Computed values

According to MACE-MPA-0 (machine-learned potential), YBi3O4Se2 [Amm2, orthorhombic] has a volume per atom of 19.0 Å^3/atom.
According to DFT-HSE06, Sb2AsSe [C2/m, monoclinic] (remark: doubtful: the cells may differ in a second way, such as a distortion that only some of them made, so their differences needn't come from the stated change) has a DOS near E_F (about ±0.4 eV) of 0.436 states/eV per atom.
According to DFT-r2SCAN, Ti2NiPd [P4mm, tetragonal] has a ΔE_f of -0.40 eV atom⁻¹.
According to DFT (LDA), NaLuBi2O6 [R3] has a computed band gap of 0.86 eV.
According to DFT-PBEsol, Nb3Au2 [I4/mmm, tetragonal] (+1.5% [100] uniaxial strain) has a volume per atom of 17.3 Å^3/atom. Experimentally, unstrained Nb3Au2 (I4/mmm) has a volume of 17.34 Å³/atom (diffraction).
According to r2SCAN+rVV10, InGaBP3 [P6_3mc, hexagonal] has a volume per atom of 18.8 Å^3/atom.
At the HISS level, Hg3ZnS3Te [R3m, rhombohedral] shows a computed min. direct gap of 1.084 eV and a hole effective mass (harmonic mean over directions) of 0.240 m₀.
According to AM05, Na2LiRhH6 [P-3m1, trigonal] (under biaxial strain of +0.8% in the (0001) plane) has a volume per atom of 12.0 Å^3/atom.